Within DFT-PBEsol, L11 PtPd in R-3m (-2% biaxial strain in the (0001) plane) is found to have a volume of 14 Å³/atom.
Within DFT-PBE, a two-dimensional structure of MoTe₂ (remark: without LO-TO splitting) is found to have a highest zone-center phonon of 286 cm-1.
HfSn₂O₆ in P3̄m1 was studied in MACE-MPA-0 (machine-learned potential), where its formation energy equals -2.3 eV/atom.
Within DFT-r2SCAN, Ag₂CuSn in Pmm2 ([001] axis strained uniaxially by -1%) is found to have a longest distance from Cu to its first shell of neighbours of 3.027 Å and a mean transverse strain of 0.392 %.
NaAg₂NbTe₄ in I4̄2m was studied in DFT-PBEsol, where its formation energy equals -0.2 eV/atom.
VSn₂S₂Se₄ in Cm ((001) plane strained biaxially by +0.75%) was studied in DFT (LDA), where its calculated band gap equals 0.0 eV.
AuSn₃ in P4/mmm was studied in DFT-PBE, where its lowest optical phonon at the zone centre (negative if imaginary) equals -30.21 cm⁻¹.
Cd₂Ta₂O₇ in Fd3̄m was studied in DFT-PBEsol, where its electron effective mass equals 0.30 m_e.
CsKH₆GeO₆ in R3 was studied in DFT-r2SCAN, where its electron effective mass equals 0.42 m_e.
Within DFT-PBEsol, SnWO₅ in I4mm (remark: doubtful) is found to have an electron effective mass of 1.09 m_e.
TaAs in I4₁md ((001) plane strained biaxially by -2.25%) was studied in DFT-PBE, where its lowest optical phonon at the zone centre (negative if imaginary) equals 121.9 cm⁻¹.
Within MACE-MPA-0 (machine-learned potential), V13Ni3 in P4/mmm is found to have a bulk modulus of 197 GPa.
Within MACE-MPA-0 (machine-learned potential), NbSi₄C₄Sn in Imm2 (remark: without LO-TO splitting) is found to have a highest zone-center phonon of 737 cm-1.
Within PBE+D4, In3Cu5O4 in C2/m is found to have a calculated band gap of 0.0 eV.
Within DFT (LDA), InGaBi₂ in P4/mmm ((001) plane strained biaxially by +4.5%) (remark: doubtful) is found to have a mean Fermi velocity of 9.910 10⁵ m/s.
Within DFT-PBE, Mg2Ni5B2Ge in P4/mbm is found to have a largest spin moment on one atom of 0.000 μB.
In the lab, CrN (Fm-3m) shows an ordered moment of 2.4 μB (for Cr, in the orthorhombic phase below the Néel point, by neutron diffraction). In the lab, CrN (Fm-3m) shows a Poisson's ratio of 0.22 (film). Within DFT (LDA), B1 CrN (remark: not the ground state) is found to have an elastic constant C12 of 187.3 GPa, an elastic constant C44 of 71.19 GPa, a largest spin moment on one atom of 1.103 μB, a Poisson's ratio (Hill average) of 0.346, a longitudinal speed of sound in a polycrystal of 8.502 km/s and a transverse speed of sound in a polycrystal of 4.121 km/s.
Within DFT (LDA), Sr₂PdZnO₄ in P4/mmm (remark: doubtful) is found to have a density of states within about 0.2 eV of the Fermi level of 0.220 states/eV per atom.
Within DFT-PBEsol, GaAlN2 in R3m (+2% biaxial strain in the (11-20) plane) is found to have a volume of 11 Å³/atom.
Ga₃SbPAs in P3m1 was studied in DFT-PBE (remark: doubtful), where its shear modulus (Hill average) equals 34.82 GPa, its Young's modulus (Hill average) equals 86.82 GPa, its elastic constant C11 equals 105.0 GPa, its elastic constant C12 equals 36.75 GPa, its elastic constant C13 equals 26.76 GPa and its elastic constant C33 equals 123.6 GPa.
Within PBEsol+D3(BJ), In₄AlSb₅ in Imm2 (at p = 0.5 GPa) is found to have a calculated smallest direct gap of 0.243 eV.
Within PBE+D3(BJ), WTaS₃Se in P3m1 is found to have a density of 7.992 g/cm³, a mean distance to the nearest neighbour of 2.458 Å, a lattice constant a of 3.255 Å, a lattice constant c of 12.22 Å and a mean distance from the Ta site to its 6 nearest neighbours of 2.509 Å.
Within HSE06@PBE, Mg₃ZnO₄ in Pm3̄m is found to have a calculated band gap of 4.0 eV.
Within DFT-PBEsol, Sn₂Ge₃SiN₈ in Cm ([001] axis strained uniaxially by +2.4%) is found to have a hole mass (harmonic mean over directions) of 0.829 m_e, an energy relative to the unstrained cell of 6.449 meV/atom and a uniaxial stress, positive in tension of 8.036 GPa.